Calculated properties

Calculations on EuScCu12As7 in P-6 with PBE+U yield a V/N of 15.9 Å^3/atom.
Calculations on a sheet of HfS2 with hybrid DFT (HSE06) yield a CBM depth below vacuum of 4.88 eV.
With DFT (PBE), we obtain for Ni3Cu in Cmmm a D(E) averaged from about 0.2 eV below to about 0.2 eV above E_F of 1.281 states/eV per atom, a mean carrier speed at the Fermi energy of 2.714 10⁵ m/s, a spin polarisation of the electronic states near the Fermi level of -66.69 % and a maximum local spin moment of 0.589 μB.
Calculations on MoWSTe3 in Pmc2_1 (+3% biaxial strain in the (001) plane) with DFT (PBE) yield a calculated energy gap of 0.36 eV.
Calculations on CuMnSb in I-4m2 with DFT (LDA) yield a D(E) averaged from about 0.4 eV below to about 0.4 eV above E_F of 0.478 states/eV per atom and a maximum local spin moment of 3.571 μB. Experimentally, CuMnSb (F-43m) has an ordered moment of 3.8 μB (single crystal, for Mn, single-crystal neutron diffraction at low temperature).
With DFT (PBEsol), we obtain for MnTiO3 in R3c (at 2.5 GPa) an a of 5.130 angstrom, a lattice constant c of 13.64 angstrom, a crystallographic density D_x of 4.831 g/cm^3, an avg. NN distance r_NN of 1.908 angstrom and an avg. NN distance at the Ti site (6 neighbors) of 1.985 angstrom. When MnTiO3 (II, R3c) at ambient pressure is measured, a = 5.205, c = 13.699 Å (298 K). When MnTiO3 (LiNbO3 structure (MnTiO3-II), R3c) at ambient pressure is measured, the density is 4.68 g/cm³.
Calculations on AlGa2PAs2 in Imm2 (+1% biaxial strain in the (001) plane, other dimensions held) with PET-OMat-S (machine-learned potential) yield a strain-induced change in total energy of 2.138 meV per atom and an average in-plane normal stress (+ tensile, − compressive) of 1.473 GPa.
Calculations on Ti2CN in Pmm2 with PET-OMat-S (machine-learned potential) yield a V/N of 10.3 Å^3/atom.
With PET-OMat-S (machine-learned potential), we obtain for HfTaVC3 in P3m1 an elastic stiffness constant C44 of 205.7 GPa, an isotropic Poisson ratio (VRH) of 0.219, a longitudinal sound speed in the polycrystalline material of 6.721 km s⁻¹, a polycrystalline transverse sound velocity of 4.030 km s⁻¹ and a Debye characteristic temperature from elastic data of 598.9 K.
Calculations on LiMnRhO4 in Imma (+1% uniaxial strain along [100]) with DFT (r2SCAN) yield a net spin moment of 0.43 μB per atom.
With GFN1-xTB (tight binding), we obtain for Ge3C in P3m1 (at 12 GPa) a D(E) averaged from about 0.2 eV below to about 0.2 eV above E_F of 0.081 states/eV per atom.
Calculations on Fe2MnSi in R-3m (+0.75% biaxial strain in the (11-20) plane) with DFT (PBE) (remark: doubtful) yield a D(E) averaged from about 0.4 eV below to about 0.4 eV above E_F of 0.742 states/eV per atom, a maximum local spin moment of 2.570 μB, a strain-induced change in total energy of 1.652 meV per atom and an average in-plane normal stress (+ tensile, − compressive) of 3.308 GPa.
Calculations on TaYLi in P6_3/mmc with PET-OMat-S (machine-learned potential) yield a G_VRH of 19.81 GPa, a VRH-averaged elastic modulus E of 53.70 GPa, an elastic stiffness constant C11 of 79.77 GPa, an elastic stiffness constant C12 of 44.52 GPa, an elastic stiffness constant C13 of 45.67 GPa and an elastic stiffness constant C33 of 143.9 GPa.
With PET-MAD-S 1.6 (machine-learned potential), we obtain for Na4Br3Cl in Pm-3m (on the lattice of Ag4Br3Cl) a frequency of the lowest Γ-point optical mode (negative values denote imaginary frequencies) of 58.19 cm^-1.
Calculations on Ga2Cd3Pt3 in Pmm2 with SevenNet-l3i5 (machine-learned potential) yield a frequency of the lowest Γ-point optical mode (negative values denote imaginary frequencies) of 42.89 cm^-1.
With PET-OMat-S (machine-learned potential), we obtain for TaGeSi in I4mm (+2% uniaxial strain along [110], other dimensions held) a strain-induced change in total energy of 6.350 meV per atom and an axial stress under uniaxial loading (tensile positive) of 6.322 GPa.
With PET-MAD-S 1.6 (machine-learned potential), we obtain for ZrHfN2 in P4/mmm (-3% biaxial strain in the (001) plane) a strain-induced change in total energy of 41.70 meV per atom and an average in-plane normal stress (+ tensile, − compressive) of -20.29 GPa.
With DFT (PBE), we obtain for Zr2LaNaO6 in P4/mmm (remark: doubtful: it includes the strain energy of another functional's geometry) a ΔH_f of -3.17 eV atom⁻¹.
With DFT (PBEsol), we obtain for Co3Rh3W2 in Amm2 (+2% uniaxial strain along [001]) a D(E) averaged from about 0.2 eV below to about 0.2 eV above E_F of 0.674 states/eV per atom, a spin polarisation of the electronic states near the Fermi level of -8.79 %, a maximum local spin moment of 0.561 μB and an axial stress under uniaxial loading (tensile positive) of 7.542 GPa.
With PBE+U, we obtain for FeRuSr3O7 in I4mm a net spin moment of 0.00 μB per atom.
With DFT (PBE), we obtain for fcc Fe (remark: not the ground state) a V/N of 10.5 Å^3/atom. In experiments on it, the volume is 11.89 Å³/atom (diffraction).
Calculations on SnGe in R3m (-1.6% biaxial strain in the (0001) plane) with DFT (PBEsol) yield an a of 4.248 angstrom, a lattice constant c of 53.84 angstrom, a crystallographic density D_x of 5.663 g/cm^3, an avg. NN distance r_NN of 2.579 angstrom, a shortest Ge–X distance (X in the first shell) of 2.458 angstrom and a longest Ge–X distance (X = first-shell neighbor) of 2.656 angstrom.
With HSE06@PBE, we obtain for Zn2CdMgO4 in P3m1 (P3m1 order with 30% unlike pairs) a calculated energy gap of 1.81 eV.
Calculations on a freestanding sheet of Cr3InO4Cl4 (+0.75% biaxial strain in its plane) with DFT (PBEsol) yield an avg. NN distance r_NN of 2.114 angstrom, a thickness between the outermost atoms of 5.157 angstrom, a shortest Cr–X distance (X in the first shell) of 1.957 angstrom and a longest Cr–X distance (X = first-shell neighbor) of 2.050 angstrom.